First-principles data

Task: estimate the SevenNet-0 (machine-learned potential) result for CoPtNi2 (Pmm2) (remark: without LO-TO splitting).
Answer: highest zone-center phonon frequency 253 cm-1

Q: What does HSE06 give for K2PbSnCl6 (P4/mmm)?
A: The calculated smallest direct gap is 1.945 eV.

As measured, unstrained KNbO3 (P4mm) has a volume of 12.98 Å³/atom (diffraction).
Q: What does LDA give for rhombohedral KNbO3 (R3m) (+1% biaxial strain in the (0001) plane)?
A: The volume is 13 Å³/atom.

Q: What does LAK give for YAl3O6 (No. 146) (remark: doubtful: it includes the strain energy of another functional's geometry)?
A: The formation energy is -3.4 eV/atom.

In experiments on VC (NaCl type, Fm-3m) at ambient pressure, the band gap is 0 eV (a metal, no gap).
Task: estimate the PBEsol result for rock salt vanadium monocarbide (No. 225) (at 15 GPa).
Answer: calculated band gap 0.0 eV

Q: What does WC give for hafnium orthosilicate (No. 113) (at 10 GPa)?
A: The calculated smallest direct gap is 3.071 eV.

Task: estimate the PBE+U result for Li5VO4 (No. 31).
Answer: largest spin moment on one atom 1.840 μB

Task: estimate the LDA result for a two-dimensional crystal of Zr2SnPtSe8 (-0.8% uniaxial strain along a shortest lattice vector).
Answer: lattice constant a 7.402 Å, lattice constant b 12.61 Å, mean distance to the nearest neighbour 2.561 Å, height between the outermost atoms 3.233 Å, shortest distance from Pt to its first shell of neighbours 2.503 Å and longest distance from Pt to its first shell of neighbours 2.543 Å

Q: What does MACE-MPA-0 (machine-learned potential) give for Ca2AlTaO6 (No. 123) (remark: without LO-TO splitting)?
A: The highest zone-center phonon frequency is 774 cm-1.

Task: estimate the r²SCAN result for FeNiB2 (No. 38) (+2.25% shear strain between [001] and [010]).
Answer: density of states within about 0.2 eV of the Fermi level 0.264 states/eV per atom, mean Fermi velocity 4.655 10⁵ m/s, spin polarisation near the Fermi level 18.01 % and largest spin moment on one atom 1.525 μB

Task: estimate the LDA result for fcc Ir (Fm-3m).
Answer: density of states within about 0.2 eV of the Fermi level 0.945 states/eV per atom and mean Fermi velocity 7.738 10⁵ m/s

Q: What does LDA give for SbGa2As3 (Imm2) (remark: doubtful: it relaxed to a cell whose proportions differ from the given one's by over 8%)?
A: The formation energy is 0.0 eV/atom.

Task: estimate the PBEsol result for gadolinium oxybromide (No. 129).
Answer: shear modulus (Hill average) 24.37 GPa, Young's modulus (Hill average) 58.09 GPa, elastic constant C11 138.2 GPa, elastic constant C12 34.78 GPa, elastic constant C13 16.29 GPa and elastic constant C33 15.43 GPa

Q: What does PET-OMat-S (machine-learned potential) give for Hf2Ta (No. 164)?
A: The volume is 21 Å³/atom.

Task: estimate the PBEsol result for rock salt tin antimonide (No. 225).
Answer: formation energy 0.0 eV/atom

Q: What does PBE0@PBE give for Sn2AlTaO6 (No. 123)?
A: The calculated band gap is 2.9 eV.